Computed values

[r2SCANh] monoclinic V2ZnO2F8 in C2/m, at 1 GPa: calculated VBM–CBM gap = 4.55 eV
[DFT-HSE06] orthorhombic Al2Ni2PtCu in Amm2, +0.8% strain applied along the [001] axis: calculated VBM–CBM gap = 0.00 eV
[DFT-PBEsol] orthorhombic In2CrSe2S2 in Imma, nonmagnetic calculation: calculated VBM–CBM gap = 0.00 eV
[optB86b-vdW] trigonal NiPt2Ru3 in P3m1: calculated VBM–CBM gap = 0.00 eV
[LDA+U] rhombohedral AlScCu2O4 in R-3m: calculated VBM–CBM gap = 2.12 eV
[optB88-vdW] monoclinic C4H4As8 in P21/c, at 2 GPa: calculated VBM–CBM gap = 0.00 eV
[r2SCAN+D4] rhombohedral cadmium telluride (CdTe) in R3m: calculated VBM–CBM gap = 1.24 eV; vs experiment: CdTe (cubic, F-43m): band gap 1.44 eV (direct)
[RS-DDH] monoclinic magnesium orthostannate (Mg2SnO4) in C2/m, uniaxial strain ∥ [100]: +1.5%, transverse dimensions constant: calculated VBM–CBM gap = 5.00 eV
[DFT-HSE06] triclinic PdO2F2 in P-1: calculated VBM–CBM gap = 2.06 eV
[DFT-HSE06] hexagonal PbZnY in P63/mmc, -1.5% equibiaxial strain in (11-20): calculated VBM–CBM gap = 0.00 eV
[LAK] monoclinic Lu2YFr3S6 in C2/m: calculated VBM–CBM gap = 2.62 eV
[DFT-PBEsol] trigonal Zn3Cd4MgSe8 in P3m1, at the lattice parameters of MgCd4Zn3S8: calculated VBM–CBM gap = 0.87 eV
[HISS] triclinic C4H5BrN2O in P-1, at 1 GPa: calculated VBM–CBM gap = 5.46 eV
[MS1] scheelite-type LuVO4 in I41/a: calculated VBM–CBM gap = 2.92 eV; vs experiment: LuVO4 (I41/amd): band gap 3.87 eV (luminescence excitation spectra)
[HSEsol] orthorhombic Al4CaBaSe4Te4 in C222, -0.75% strain applied along the [010] axis: calculated VBM–CBM gap = 2.79 eV
[HSE06+D3(BJ)] orthorhombic Zr2S3Se in Fmm2: calculated VBM–CBM gap = 0.00 eV
[WC] monoclinic ZnAg3YLa in Cm: calculated VBM–CBM gap = 0.00 eV
[DFT-PBEsol] NiAs-type NbS in P63/mmc, -2.25% uniaxial strain along [11-20]: calculated VBM–CBM gap = 0.00 eV
[DFT-r2SCAN] trigonal TiWSi2C4 in P3m1, P3m1 configuration, 20% heteroatomic pairs: calculated VBM–CBM gap = 0.00 eV
[v2-sregTM] tetragonal GaZn2Cu5 in I4/mmm, +1.2% strain applied along the [110] axis: calculated VBM–CBM gap = 0.00 eV
[DFT-PBEsol] orthorhombic FeSrN2 in Cmce, +2.25% equibiaxial strain in (100): calculated VBM–CBM gap = 0.00 eV
[DFT-PBEsol] tetragonal Li2RbCsTe2 in P4mm: calculated VBM–CBM gap = 2.23 eV
[DFT-PBEsol] orthorhombic MoV4Ti in Cmmm: calculated VBM–CBM gap = 0.00 eV
[DFT-PBEsol] BaAg2SiS3Se in P21: calculated VBM–CBM gap = 0.72 eV
[DFT-PBEsol] trigonal RhCaO6Br in P312, at the lattice parameters of SrRhO6Br: calculated VBM–CBM gap = 0.38 eV
[M06-SX] Ag2VPO6 in C2/m: calculated VBM–CBM gap = 3.96 eV
[optB86b-vdW] orthorhombic SnCdSSe in Pmm2, at 4 GPa: calculated VBM–CBM gap = 0.00 eV
[WC] tetragonal SnMgCs2S4 in I-42m: calculated VBM–CBM gap = 2.22 eV
[DFT-PBEsol] cubic Co2NbSi in Fm-3m: calculated VBM–CBM gap = 0.00 eV
[B3LYP] cubic PbCaK2Br6 in Fm-3m: calculated VBM–CBM gap = 4.99 eV
[DFT-HSE06] monoclinic TlKGe2H6 in Pm: calculated VBM–CBM gap = 2.69 eV
[LC-ωPBE] orthorhombic AlGaCu2Se4 in Aem2: calculated VBM–CBM gap = 5.48 eV; vs experiment: CuAl0.5Ga0.5Se2 (alloy): band gap 2.21 eV (single crystal, 10 K, from A exciton series, wavelength-modulated reflectivity)